First-principles data

With EAM (force field), we obtain for CoNi5 [P-6m2] a bulk modulus B of 163 GPa.

Calculations on ordered Ta0.5Nb0.5PtAu4 [C2/m] with PET-OMat-S (machine-learned potential) yield a bulk modulus B of 163 GPa.

With GGA-PBEsol, we obtain for Rh2Sb [Fm-3m] a bulk modulus B of 182 GPa.

Calculations on V2Al [I4/mmm] with PET-MAD-S 1.6 (machine-learned potential) yield a bulk modulus B of 145 GPa.

Calculations on Ca2Ti2SnO8 [C2/m] with rigid-ion Morse (force field) yield a bulk modulus B of 125 GPa.

Calculations on Mo2Ru [I4/mmm] with GGA-PBEsol yield a bulk modulus B of 285 GPa.

With GGA-PBEsol, we obtain for VAlC2 [P3m1] a bulk modulus B of 187 GPa.

Calculations on half-Heusler ZrIrAs [F-43m] with PET-OMAD-S (machine-learned potential) yield a bulk modulus B of 151 GPa.

With PET-OMat-S (machine-learned potential), we obtain for MgCu2VTe4 [I-42m] a bulk modulus B of 47 GPa.

With GGA-PBEsol, we obtain for Mo4ZnC2P [P-6m2] a bulk modulus B of 212 GPa.

With GGA-PBEsol, we obtain for MgSe [R3m] a bulk modulus B of 48 GPa. When MgSe (Fm-3m) is measured, the bulk modulus is 62.8 GPa (powder, energy-dispersive X-ray diffraction under pressure).

With r²SCAN, we obtain for Gd5ScTeO12 [P1] a bulk modulus B of 147 GPa.

Calculations on PtS2Cl2 [C2/m] with vdW-DF3-opt2 yield a bulk modulus B of 40 GPa.

Calculations on ScHf4Ti [Amm2] with GGA-PBEsol yield a bulk modulus B of 103 GPa.

Calculations on FrCs3I4 [Cmmm] with GGA-PBEsol yield a bulk modulus B of 10 GPa.

With PET-OMAD-S (machine-learned potential), we obtain for MgSrCu2 [P63/mmc] a bulk modulus B of 38 GPa.

Calculations on BaCa2O3 [Immm] with rigid-ion Morse (force field) yield a bulk modulus B of 76 GPa.

Calculations on LaAlTe2 [Pm] with GGA-PBEsol yield a bulk modulus B of 55 GPa.

Calculations on Rb3OI [Pm-3m] with GGA-PBEsol yield a bulk modulus B of 18 GPa.

With GGA-PBEsol, we obtain for SrCa2AgN [P4/mmm] a bulk modulus B of 49 GPa.

Calculations on SrGa2O4 [P21/m] with GGA-PBEsol yield a bulk modulus B of 135 GPa.

With r²SCAN, we obtain for FeNiPt8 [P2/m] a bulk modulus B of 250 GPa.

With SevenNet-l3i5 (machine-learned potential), we obtain for PdNiGaAl [P4mm] (remark: doubtful: it relaxed to a cell whose proportions differ from the given one's by over 8%) a bulk modulus B of 141 GPa.

With GGA-PBEsol, we obtain for Au3Ag2 [C2/m] a bulk modulus B of 151 GPa.